Calculated properties

* PbSrTi2O6 in P4/mmm, at 5 GPa: revPBE hole effective mass mh* harmonically averaged over directions 0.508 m₀
* PbZrO3 in P4mm, no. 99: r²SCAN hole effective mass mh* harmonically averaged over directions 0.604 m₀
* HgZnS2 in P2, no. 3, -1.2% uniaxial strain along [001]: GGA-PBE (remark: doubtful) hole effective mass mh* harmonically averaged over directions 0.775 m₀
* Mo4S3Se4Te in Cm, no. 8: PBE+D3(BJ) hole effective mass mh* harmonically averaged over directions 0.992 m₀
* SiGe in P3m1, at 1 GPa: GGA-PBEsol hole effective mass mh* harmonically averaged over directions 0.149 m₀
* SnSiGeO6 in P1, -3% biaxial strain in the (001) plane: r²SCAN+rVV10 (remark: doubtful) hole effective mass mh* harmonically averaged over directions 4.883 m₀
* HfZrSn2O8 in I-4: LDA hole effective mass mh* harmonically averaged over directions 1.832 m₀
* Sc3In2AlN6 in P3m1, no. 156, +0.75% biaxial strain in the (0001) plane: GGA-PBEsol hole effective mass mh* harmonically averaged over directions 0.550 m₀, energy relative to the unstrained structure 1.705 meV/atom, mean in-plane stress σ∥ (positive = tensile) 3.448 GPa
* Pb6SeTe5 in P2/m: GGA-PBEsol (remark: doubtful) hole effective mass mh* harmonically averaged over directions 0.097 m₀
* YAlN2 in P4/mmm, no. 123: GGA-PBE hole effective mass mh* harmonically averaged over directions 0.176 m₀, isotropic shear modulus μ (Hill approximation) 130.7 GPa, Young's modulus (Voigt–Reuss–Hill average) 313.1 GPa, elastic tensor component C11 353.7 GPa, elastic tensor component C12 60.72 GPa
* Pb2SSe in Amm2: GGA-PBE hole effective mass mh* harmonically averaged over directions 0.237 m₀
* Zr3N4 in Fd-3m: GLLB-SC (remark: doubtful) hole effective mass mh* harmonically averaged over directions 0.764 m₀
* CdZn3S4 in P3m1, no. 156, +2% biaxial strain in the (0001) plane: TPSS hole effective mass mh* harmonically averaged over directions 0.502 m₀
* zinc-blende GaP in F-43m, -2% uniaxial strain along [110]: PW91 hole effective mass mh* harmonically averaged over directions 0.224 m₀ [expt.: unstrained GaP (cubic, F-43m): hole mass = 0.6 m_e]
* SnSiO4 in P21, no. 4: GGA-PBE (remark: doubtful) hole effective mass mh* harmonically averaged over directions 4.787 m₀
* Al4P2AsSb in Pmm2, no. 25, -3% biaxial strain in the (010) plane, other dimensions held: r²SCAN hole effective mass mh* harmonically averaged over directions 0.354 m₀, energy relative to the unstrained structure 25.23 meV/atom, mean in-plane stress σ∥ (positive = tensile) -6.214 GPa
* Ge3Si3N8 in R3, no. 146: GGA-PBEsol (remark: doubtful) hole effective mass mh* harmonically averaged over directions 1.468 m₀
* MgCdZn2S4 in P3m1, no. 156: mBJ hole effective mass mh* harmonically averaged over directions 0.790 m₀
* CsPbBr3 in Amm2, +1.2% uniaxial strain along [010]: LDA hole effective mass mh* harmonically averaged over directions 0.199 m₀ [expt.: unstrained CsPbBr3 (Pnma): hole mass = 0.26 m_e (angle-resolved photoelectron spectroscopy)]
* LiO3Cl in P21/m: TPSS (remark: doubtful) hole effective mass mh* harmonically averaged over directions 2.896 m₀
* WMoSe2Te2 in P3m1, no. 156, +1% biaxial strain in the (0001) plane: MS2 hole effective mass mh* harmonically averaged over directions 1.011 m₀
* Pb2HfSnO6 in Pmm2: GGA-PBE (remark: doubtful) hole effective mass mh* harmonically averaged over directions 1.709 m₀
* Cs2AgSbCl6 double perovskite in Fm-3m, +1% biaxial strain in the (110) plane: r²SCAN hole effective mass mh* harmonically averaged over directions 0.407 m₀, energy relative to the unstrained structure 0.649 meV/atom, mean in-plane stress σ∥ (positive = tensile) 0.416 GPa
* Ba3Al2TiO8 in Cm, no. 8: PBE+U (remark: doubtful) hole effective mass mh* harmonically averaged over directions 3.099 m₀
* HfGeO4 in I-4m2, no. 119: r²SCAN+rVV10 hole effective mass mh* harmonically averaged over directions 3.810 m₀
* Al6P5As in Pmm2, no. 25: LDA hole effective mass mh* harmonically averaged over directions 0.423 m₀
* Rb2Na2OBr2 in I4/mmm: LDA (remark: doubtful) hole effective mass mh* harmonically averaged over directions 1.064 m₀
* Zn4TeSe3 in P-43m, no. 215, at 2 GPa: GGA-PBE hole effective mass mh* harmonically averaged over directions 0.208 m₀
* ZnMgBr2I2 in Pmm2, no. 25: LDA hole effective mass mh* harmonically averaged over directions 1.045 m₀
* ScInS2Se in P2/m, no. 10: r²SCAN+rVV10 (remark: doubtful: the gap is so narrow that the bands may be inverted) hole effective mass mh* harmonically averaged over directions 0.426 m₀
* Sr2HfSiO6 in Fm-3m, no. 225: r²SCAN+D3(BJ)-ATM (remark: doubtful) hole effective mass mh* harmonically averaged over directions 1.161 m₀
* GaAlB2N4 in R3m, no. 160: GGA-PBEsol (remark: doubtful) hole effective mass mh* harmonically averaged over directions 0.856 m₀